r2SCAN meta-GGA run on CaEuPd4Tl2 (P-6m2) finished: density of states at the Fermi level with spin-orbit coupling = 0.68 per eV per atom
r2SCAN meta-GGA run on AlAuAgPd (P4mm, tetragonal) finished: reflectivity at 450 nm = 57 %, reflectivity at 550 nm = 70 %, reflectivity at 633 nm = 81 %, reflectivity at 650 nm = 82 %
r2SCAN meta-GGA run on ThU3S4 (Cmmm) finished: heat of formation = -1.83 eV atom⁻¹
r2SCAN meta-GGA run on ZnScY4 (P4/mmm, tetragonal) finished: heat of formation = -0.08 eV atom⁻¹
r2SCAN meta-GGA run on ZnY4Ge3 (Pmm2, orthorhombic) finished: ⟨q_Bader⟩(Y) = 1.55 e, ⟨q_Bader⟩(Zn) = -1.28 e, ⟨q_Bader⟩(Ge) = -1.64 e
r2SCAN+rVV10 run on C9H3FMn2O6 (C2/c, monoclinic) finished: mean Bader atomic volume of manganese = 10.3 Å3, mean Bader atomic volume of hydrogen = 6.9 Å3, mean Bader atomic volume of carbon = 8.8 Å3, mean Bader atomic volume of oxygen = 16.0 Å3, mean Bader atomic volume of fluorine = 13.1 Å3
r2SCAN + spin-orbit coupling run on GaAuTe2 (P1, triclinic) finished: valence-band spin splitting Δ_v = 200 meV, CB spin splitting = 47 meV, spin-splitting parameter α of the conduction band = 0.64 eV Å
r2SCAN+rVV10 run on C26H16N4O4 (P-1, triclinic) finished: cell volume per atom = 9.2 Å³/atom
r2SCAN meta-GGA run on LiTiO(PO4) (Pnma) finished: ⟨q_Bader⟩(Li) = 0.91 e, ⟨q_Bader⟩(Ti) = 2.37 e, ⟨q_Bader⟩(P) = 3.90 e, ⟨q_Bader⟩(O) = -1.44 e
r2SCAN meta-GGA run on Zn3Ga4Al (R-3m) finished: cell volume per atom = 17.4 Å³/atom
HSE06 hybrid DFT run on Pt2Sm5O12 (C2/m, monoclinic) (remark: 4f moments left out) finished: largest magnitude of the magnetisation integrated over one Pt-centred atomic sphere = 0.20 μ_B
r2SCAN+U run on Mn8Ca5Sr3O24 (P4/mmm, tetragonal) finished: effective hole mass parallel to the ab plane = 0.96 m_e, c-axis hole mass m_h,c = 8.1 m_e
r2SCAN+rVV10 run on RbSb (P212121, orthorhombic) finished: cell volume per atom = 41.9 Å³/atom [expt.: volume = 42.17 Å³/atom (diffraction)]
r2SCAN meta-GGA run on C14H18Cl2N6O6 (P-1, triclinic) finished: r2SCAN band gap without spin-orbit coupling = 3.57 eV
r2SCAN meta-GGA run on SrRhIn2Al2 (Pmma) finished: free-carrier plasma frequency = 3.59 eV, rms band velocity at the Fermi level = 7.06 ×10⁵ m/s, ρ_0 × λ = 28.3 ×10⁻¹⁶ Ω m², ħω_p,min = 2.84 eV, Drude plasma energy (maximum over directions) = 4.46 eV, resistivity–mean free path product along the best axis = 18.8 ×10⁻¹⁶ Ω m²
r2SCAN meta-GGA run on InNbSeS (P3m1) finished: absorption cross section per particle volume (C_abs/V) for a small sphere immersed in water, 400 to 700 nm = 15 μm²/μm³, absorption cross section per particle volume (C_abs/V) for a small sphere immersed in water, 700 to 1350 nm = 8.9 μm²/μm³